A V_Sn^0 center in RbSn2AsBr2 [P-6m2, no. 187] (24-site supercell) was studied in r2SCAN, where its computed largest spacing between adjacent energy levels near the Fermi level equals 0.731 eV and its computed E$_{LUMO}$ − E$_{HOMO}$ equals 0.731 eV.
A two-dimensional (2D) nanosheet of stannous oxide was studied in HSE06, where its computed largest spacing between adjacent energy levels near the Fermi level equals 3.927 eV and its computed E$_{LUMO}$ − E$_{HOMO}$ equals 3.927 eV.
Within HSE06, V$_{O}^{0}$ (2-fold site) in rhombohedral bismuth chromite [R32, #155] (30-atom supercell) is found to have a computed largest spacing between adjacent energy levels near the Fermi level of 0.953 eV, a computed E$_{LUMO}$ − E$_{HOMO}$ of 0.953 eV, a net magnetic moment of the simulation cell (spin only) of 18 μB and a largest on-site spin moment of 2.986 μB. When undoped BiCrO3 (monoclinic distorted perovskite, C2/c) is measured, the band gap is 1.4 eV (powder, soft X-ray emission and absorption).
Within PBE, V$_{Li}^{0}$ in rhombohedral Nb$_2$LiNaO$_6$ [R3, #146] (40-atom supercell) is found to have a net magnetic moment of the simulation cell (spin only) of 0.998 μB and a largest on-site spin moment of 0.098 μB.